DFT results

| Crystal | Symmetry | Case | Functional | Result | measured |
|---|---|---|---|---|---|
| ordered ScP0.5As0.5 | P63/mmc | - | GGA-PBEsol | bulk modulus K 98 GPa | - |
| MnRu4CuGa2 | P4/mmm | - | PET-OMat-S (machine-learned potential) | average volume per atom 13 A^3/atom | - |
| NaScTa2O6 | Fm-3m | - | MACE-MPA-0 (machine-learned potential) | ΔE_f -2.6 eV/atom | - |
| AlB2-type CrB2 | - | (0001) in-plane biaxial strain of +1% | HSEsol | average DOS within approximately ±0.2 eV of the Fermi level 0.174 states/eV per atom; DOS spin polarization near E_F 13.39 %; largest local spin magnetic moment μ_spin 2.374 μ_B | CrB2 (P6/mmm): ordered moment = 0.5 μB (for Cr, in a cycloidal order, by neutron scattering, on a very thin sample) |